Ga4Ir2KPt (space group P4/mmm, no. 123), (101) surface
functional: r2SCAN
work function: 4.03 eV

orthorhombic CuO2Sr
functional: HSE06
calculated least direct gap: 3.48 eV
measured: optical gap 1.42 eV (roughly, for light polarised along the Cu–O chains, at 300 K, by optical absorption and photoreflectance, on a single crystal)